FeSi4P4 (P1) / hybrid DFT (HSE06) / calculated lowest direct bandgap 2.08 eV; vs experiment: smallest direct gap = 1.29 eV (powder, diffuse reflectance)
BaCaPb (Pnma, orthorhombic) / hybrid DFT (HSE06) / calculated lowest direct bandgap 0.64 eV
Cd₂Hg₂Se₅Zn (I-4m2, tetragonal) / hybrid DFT (HSE06) / calculated lowest direct bandgap 0.78 eV
Ca4Al2Si2O11 (R-3c) / DFT (r2SCAN) / calculated lowest direct bandgap 5.61 eV
In₂O₅Si (Pnnm, orthorhombic) / hybrid DFT (HSE06) / calculated lowest direct bandgap 4.03 eV / calculated band-gap energy (incl. SOC) 3.88 eV / volumetric mass density 4.90 g/cm³ / ΔE vs. competing phases 52 meV per atom
BSe (R-3m) / hybrid DFT (HSE06) / calculated lowest direct bandgap 3.95 eV
CaCeO₈V₂ (I-4m2, tetragonal) / hybrid DFT (HSE06) / calculated lowest direct bandgap 3.30 eV / calculated band-gap energy (incl. SOC) 3.18 eV
CdO₆Pt₃ (Cmmm, orthorhombic) / hybrid DFT (HSE06) / calculated lowest direct bandgap 1.24 eV / volumetric mass density 11.39 g/cm³ / ΔE vs. competing phases -49 meV per atom
Gd₃NbO₇ (Cmcm, orthorhombic) / hybrid DFT (HSE06) / calculated lowest direct bandgap 4.55 eV
brownmillerite In₂O₅Sr₂ (Ima2, orthorhombic) / DFT (r2SCAN) / calculated lowest direct bandgap 1.47 eV
Y3O4Br (Cmcm) / hybrid DFT (HSE06) / calculated lowest direct bandgap 5.78 eV / calculated band-gap energy (incl. SOC) 5.77 eV
Ga₂Mg₂S₄Se (P-3m1, trigonal) / hybrid DFT (HSE06) / calculated lowest direct bandgap 1.34 eV
alpha-Ga2O3 (R-3c) / hybrid DFT (HSE06) / calculated lowest direct bandgap 4.95 eV; vs experiment: smallest direct gap = 5.3 eV (α (corundum))
Cd₄Se₅Zn (I-4, tetragonal) / hybrid DFT (HSE06) / calculated lowest direct bandgap 1.62 eV
Ga4SnSb2Te (I-42m) / HSEsol / calculated lowest direct bandgap 0.81 eV / volumetric mass density 5.59 g/cm³ / ΔE vs. competing phases 19 meV per atom
GeO₆SrTe (P312, trigonal) / hybrid DFT (HSE06) / calculated lowest direct bandgap 5.43 eV / calculated band-gap energy (incl. SOC) 5.25 eV / volumetric mass density 5.25 g/cm³ / ΔE vs. competing phases -64 meV per atom
PbZr2O6 (P-31m) / hybrid DFT (HSE06) / calculated lowest direct bandgap 3.14 eV
As₂La₄O₉ (P1, triclinic) / r2SCANh / calculated lowest direct bandgap 4.20 eV / calculated band-gap energy (incl. SOC) 3.94 eV / volumetric mass density 4.74 g/cm³ / ΔE vs. competing phases 134 meV per atom
beta-O₃Te / hybrid DFT (HSE06) / calculated lowest direct bandgap 3.02 eV / calculated band-gap energy (incl. SOC) 3.02 eV / volumetric mass density 6.32 g/cm³ / ΔE vs. competing phases -15 meV per atom; vs experiment: band gap = 3.1 eV (reanalysis of a published diffuse reflectance spectrum), density = 5.1 g/cm³
O₆Sn₃W (R-3, rhombohedral) / DFT (r2SCAN) / calculated lowest direct bandgap 1.09 eV
α-O₈W₂Zr / r2SCANh / calculated lowest direct bandgap 5.12 eV / volumetric mass density 5.02 g/cm³ / ΔE vs. competing phases 45 meV per atom; vs experiment: band gap = 4.0 eV, density = 5210 kg/m³ (cubic)
Mg2CdZn2Se5 (Cmc21) / hybrid DFT (HSE06) / calculated lowest direct bandgap 2.77 eV
In₂S₅ (C2/m, monoclinic) / hybrid DFT (HSE06) / calculated lowest direct bandgap 2.04 eV
P₂Sr (P2₁/c, monoclinic) / hybrid DFT (HSE06) / calculated lowest direct bandgap 1.71 eV; vs experiment: smallest direct gap = 1.5 eV (UV-vis spectroscopy)
In₂Mg₃S₆ (C2/m, monoclinic) / DFT (r2SCAN) / calculated lowest direct bandgap 2.11 eV
CaTi(BO3)2 (R-3) / hybrid DFT (HSE06) / calculated lowest direct bandgap 4.91 eV
BrSb₂Te (R-3m, rhombohedral) / hybrid DFT (HSE06) / calculated lowest direct bandgap 0.28 eV
O₄PdS (C2/c, monoclinic) / hybrid DFT (HSE06) / calculated lowest direct bandgap 3.19 eV
AsInTe₃ (R3m, rhombohedral) / hybrid DFT (HSE06) / calculated lowest direct bandgap 1.11 eV
baddeleyite-type NNbO (P2₁/c, monoclinic) / r2SCANh / calculated lowest direct bandgap 2.83 eV / volumetric mass density 6.40 g/cm³ / ΔE vs. competing phases -69 meV per atom; vs experiment: NNbO (P21/c): band gap = 2.1 eV (film)
Pb2HfZrO6 (R3) / hybrid DFT (HSE06) / calculated lowest direct bandgap 4.08 eV
Hg₄S₅Zn (R3m, rhombohedral) / hybrid DFT (HSE06) / calculated lowest direct bandgap 0.70 eV